MnPtP (No. 62) by DFT (r2SCAN) => E_form -0.53 eV/atom
BaZrSe3 (No. 2) by r²SCAN+rVV10 => E_form -1.87 eV/atom
CaNiGa2 (Cmcm) by DFT (r2SCAN) => E_form -0.53 eV/atom
AgMn2FeTe4 (No. 115) by DFT (r2SCAN) => E_form -0.27 eV/atom
Fe3Ir4Al (No. 229) by DFT (r2SCAN) => E_form -0.42 eV/atom
Li2BeO2 (No. 45) by hybrid DFT (HSE06) => E_form -2.26 eV/atom
Ba3Tm4O9 (No. 146) by hybrid DFT (HSE06) => E_form -3.36 eV/atom
TlFeOF2 (Imma) by r²SCAN+U => E_form -1.98 eV/atom
SrZnO2 (No. 122) by DFT (r2SCAN) => E_form -2.23 eV/atom
Tl2HgSnTe4 (No. 121) by DFT (PBEsol) => E_form -0.20 eV/atom
Cs2Ta4O11 (No. 164) by DFT (r2SCAN) => E_form -2.92 eV/atom
Rb2VBr6 (I4/mmm) by r²SCAN+U+rVV10 => E_form -1.40 eV/atom
NaAuS2 (No. 113) by DFT (r2SCAN) => E_form -0.60 eV/atom
Ir3In2S2 (No. 166) by DFT (r2SCAN) => E_form -0.40 eV/atom
Bi4GeTe7 (No. 164) by r²SCAN+rVV10 => E_form -0.23 eV/atom; vs experiment: formation enthalpy = -231.7 kJ/mol (powder, 298 K, EMF of concentration cells)
RaAg2Si2 (No. 139) by DFT (r2SCAN) => E_form -0.15 eV/atom
Mg(BF4)I (P42/ncm) by DFT (PBEsol) => E_form -2.60 eV/atom
LiBaP (P63/mmc) by DFT (r2SCAN) => E_form -1.11 eV/atom
LaAuZn (No. 194) by DFT (r2SCAN) => E_form -0.72 eV/atom
tetragonal spinel CoV2O4 by r²SCAN+U+rVV10 => E_form -2.21 eV/atom
Pb5Fe2O7Cl2 (I4/mmm) by r²SCAN+U+rVV10 => E_form -1.43 eV/atom
Ba4Nb2O9 (No. 164) by DFT (r2SCAN) => E_form -3.12 eV/atom
Y3Mg3MnGe2 (No. 189) by DFT (PBE) => E_form -0.45 eV/atom
Rh2VSn (I4/mmm) by DFT (PBE) => E_form -0.40 eV/atom